Calculated properties

Calculations on RbBa₂O₆At (space group R3̄) with DFT-HSE06 yield an electron band mass of 0.69 m0.
With DFT-r2SCAN, we obtain for RhPt4Au4 (space group I4/mmm) a mass density of 19.21 g/cm^3, a mean nearest-neighbour distance of 2.784 Å, a length of lattice vector a of 8.485 Å, a cell length c of 4.013 Å, a mean interatomic distance between platinum and its 12 nearest neighbouring atoms of 2.826 Å and a mean interatomic distance between rhodium and its 12 nearest neighbouring atoms of 2.801 Å.
Calculations on Ti₂GaSb₃ (space group P4̄m2) with PET-OMAD-S (machine-learned potential) (remark: without LO-TO splitting) yield a highest optical phonon frequency at Γ of 258 cm^-1.
With DFT-r2SCAN, we obtain for NiRh₂ (space group Immm) an average volume per atom of 12.7 A^3/atom.
Calculations on CsCuClBr (space group Cmcm) with DFT-r2SCAN yield an electron band mass of 0.34 m0.
With DFT-HSE06, we obtain for K₅AgO₂S (space group P4/mmm) a K_0 of 26 GPa.
With DFT-r2SCAN, we obtain for Sc₂PtPd (space group Fm3̄m) a density of states within about 0.2 eV of the Fermi energy of 0.598 states/eV per atom, an average Fermi velocity of 6.248 10⁵ m/s, a free-carrier plasma energy averaged over all directions of 6.070 eV and a mean ρ_0 × λ over crystal directions of 9.029 10⁻¹⁶ Ω m².
With DFT-HSE06, we obtain for Sn₄SSeTe₂ (space group Pmm2) a calculated bandgap of 0.00 eV.
Calculations on Cs3RbS2 (space group P-4m2) with PET-OMat-S (machine-learned potential) yield an elastic constant C44 of 3.32 GPa, a VRH Poisson's ratio of 0.319, a v_L (polycrystal) of 2.512 km/s, a polycrystalline transverse sound velocity of 1.295 km/s and a Debye temperature Θ_D from the average sound velocity of 121.4 K.
With DFT-r2SCAN, we obtain for InVO₄ (space group Cmcm) a length of lattice vector a of 5.745 Å, a b of 8.523 Å, a cell length c of 6.645 Å, a mass density of 4.691 g/cm^3 and a mean nearest-neighbour distance of 1.776 Å. Measurements on InVO4 (Cmcm) find a = 5.733, b = 8.501, c = 6.559 Å (powder XRD, on the paper's own axes). Measurements on InVO4 (phase not stated) find a density of 4.61 g/cm³ (crystalline phase).
With DFT-r2SCAN, we obtain for Nb₄W₅ (space group P3̄m1) a wavenumber of the lowest-lying optical phonon at the Brillouin zone centre (negative if imaginary) of 110.7 cm^-1.
Calculations on NaGaSTe (space group Cc) with DFT-HSE06 yield a calculated bandgap of 2.94 eV.